DFT results

Nb3Ag2S6Te (#38), biaxial ε∥ = -1.5%, (001) plane | DFT-r2SCAN | atomic volume: 19.3 Å3/atom
NbOCl3 (#113), uniaxial strain ε = +3.6% along [100] | PET-OMat-S+D3(BJ) (machine-learned potential) | atomic volume: 23.8 Å3/atom; vs lab value: unstrained NbOCl3 (P-421m): volume 23.43 Å³/atom (diffraction)
Cs2O6IBr (#8), biaxial ε∥ = -2%, (001) plane | revPBE+D3(BJ) | atomic volume: 20.1 Å3/atom
HfSnS4 (P3m1), +1% biaxial strain in the (0001) plane | PET-OMat-S+D3(BJ) (machine-learned potential) | atomic volume: 22.6 Å3/atom